{"compound": "InGa₂N₃", "space_group": "No. 119", "system": "point defect V_Ga⁰, 30-atom cell", "method": "PBEsol", "net spin magnetic moment per cell [Bohr magnetons]": 3.001, "highest spin moment of any atom [Bohr magnetons]": 0.445}
{"compound": "Hf3InN4", "space_group": "Pm-3m", "system": "neutral In-on-Hf antisite, 64-atom cell", "method": "PBEsol", "average displacement of first-nearest-neighbor atoms away from the defect site [Å]": 0.025, "largest host-atom relaxation distance [Å]": 0.086}
{"compound": "rock-salt PbTe", "system": "(110) slab, 4.6 Å film", "method": "revPBE", "conduction band minimum below the vacuum level [eV]": 3.47, "experiment": "PbTe (Fm-3m): electron affinity 4.6 eV"}
{"compound": "TiV₂Fe₃", "space_group": "No. 164", "method": "PBEsol", "formation energy [eV atom⁻¹]": -0.26}
{"compound": "ordered W₀.₆Mo₀.₄", "space_group": "No. 12", "system": "(110) slab, 4.2 Å film", "method": "PBE+rVV10L", "theoretical band-gap energy [eV]": 0.00}
{"compound": "ordered W₀.₅Mo₀.₅SSe", "space_group": "No. 156", "system": "point defect Re_Mo, 1 in 4", "method": "GFN1-xTB (tight binding)", "remark": "doubtful: it relaxed to a cell whose proportions differ from the given one's by over 8%", "theoretical largest spacing between adjacent energy levels near the Fermi level [eV]": 0.486, "theoretical occupied-unoccupied gap [eV]": 0.000, "experiment": "W0.5Mo0.5SSe (alloy, P63/mmc): optical gap 1.74 eV (nanostructure, UV-Vis absorbance)"}
{"compound": "ordered Ge₀.₄Si₀.₆O₂", "space_group": "No. 5", "system": "point defect Ge_Si⁰ (site 1 of 2), 30-atom cell", "method": "PBE", "theoretical largest spacing between adjacent energy levels near the Fermi level [eV]": 4.234, "theoretical occupied-unoccupied gap [eV]": 4.234}
{"compound": "Nb2AsP", "space_group": "Imm2", "method": "PBEsol", "near-Fermi-level density of states (DOS, window half-width ≈ 0.2 eV) [states/eV per atom]": 0.185}